DFT results

| Formula | Symmetry | Case | Method | Remark | Static dielectric constant ε<sub>0</sub> | lab value |
|---|---|---|---|---|---|---|
| MgInAlO<sub>4</sub> | R3m | - | PBEsol | - | 8.9 | - |
| Sn<sub>3</sub>SiC<sub>4</sub> | P-43m | under biaxial strain of +1.5% in the (001) plane | PBEsol | - | 13.5 | - |
| MgBe<sub>2</sub>N<sub>2</sub> | P-3m1 | - | LDA | - | 11.3 | - |
| WS<sub>2</sub> | P6<sub>3</sub>/mmc | under biaxial strain of -2% in the (0001) plane | PBE+D3(BJ) | - | 11.6 | - |
| HfAsI | P3m1 | under biaxial strain of -1% in the (0001) plane | PBE+D3(BJ) | - | 20.8 | - |
| MgV<sub>2</sub>O<sub>6</sub> | C2/m | at 8 GPa | PBEsol | - | 20.6 | - |
| BaCa<sub>2</sub>S<sub>3</sub> | P-3m1 | same cell size and shape as BaSr<sub>2</sub>S<sub>3</sub> | PBEsol | - | 17.5 | - |
| HfSe<sub>2</sub> | P2<sub>1</sub>/c | under biaxial strain of +1% in the (100) plane | PBE | doubtful | 25.1 | unstrained HfSe2 (CdI2 type, P-3m1): static permittivity = 38.2 (in the basal plane, 298 K, from oscillator fit to reflectance, infrared reflectance) |
| SrO | P6<sub>3</sub>/mmc | - | PBEsol | - | 14.4 | SrO (Fm-3m): static permittivity = 13 |
| rutile GeO2 | P42/mnm | at 15 GPa | PBE | - | 12.9 | GeO2 (P42/mnm) at ambient pressure: static permittivity = 14.5 (single crystal, in the basal plane, infrared reflectance) |
| wurtzite AlP | - | - | PBE | - | 10.5 | AlP (zincblende, F-43m): static permittivity = 9.8 |
| wurtzite MgTe | P63mc | - | PBE+D3(BJ) | - | 7.8 | static permittivity = 6.1 (β, wurtzite) |
| anatase-type SnO<sub>2</sub> | I4<sub>1</sub>/amd | under biaxial strain of +1.2% in the (001) plane | revPBE+D3(BJ) | - | 10.3 | unstrained SnO2 (P42/mnm): static permittivity = 12.6 |
| Cs2TiCl6 | Fm-3m | - | PBEsol | - | 6.8 | - |
| BaH<sub>2</sub> | Pnma | +2.4% axial strain in the [100] direction | PBEsol | - | 10.6 | - |
| rock-salt NaCl | Fm-3m | - | PBE+D2 | - | 4.5 | static permittivity = 5.9 (rocksalt, at 1 kHz) |